| Formula | Space group | expt. | Functional | Result |
|---|---|---|---|---|
| LiGa(PO4)F | P-1 | - | r²SCAN | density 3.80 g/cm³; energy above competing phases -5 meV/atom; cohesive energy 5.04 eV/atom |
| LiMnF5 | I-4 | - | r²SCAN+U | largest atomic moment 2.44 μB; magnetisation 0.00 T; lead of parallel spins over the best other order -9 meV per magnetic atom |
| Cs3As | I4/mcm | Cs3As (P63cm): volume 46.77 Å³/atom (293 K, diffraction) | r²SCAN+rVV10 | volume 44 Å³ per atom |
| AgRhF6 | P-1 | - | r²SCAN | density 4.98 g/cm³; energy above competing phases -49 meV/atom; cohesive energy 3.29 eV/atom |
| FeMoO4 | P-1 | FeMoO4 (phase not stated): formation enthalpy -257 kcal/mol (298 K) | r²SCAN+U | energy of formation -1.8 eV per atom |
| Ti2Ni3Si | P63/mmc | - | PBE | volume 13 Å³ per atom |
| Y2Rh | I4/mcm | - | r²SCAN | energy of formation -0.6 eV per atom |
| inverse perovskite LiSrH3 | Pm-3m | density 2.877 g/cm³ (perovskite, X-ray powder diffraction) | PBE | density 2.95 g/cm³; energy above competing phases -22 meV/atom; cohesive energy 2.52 eV/atom |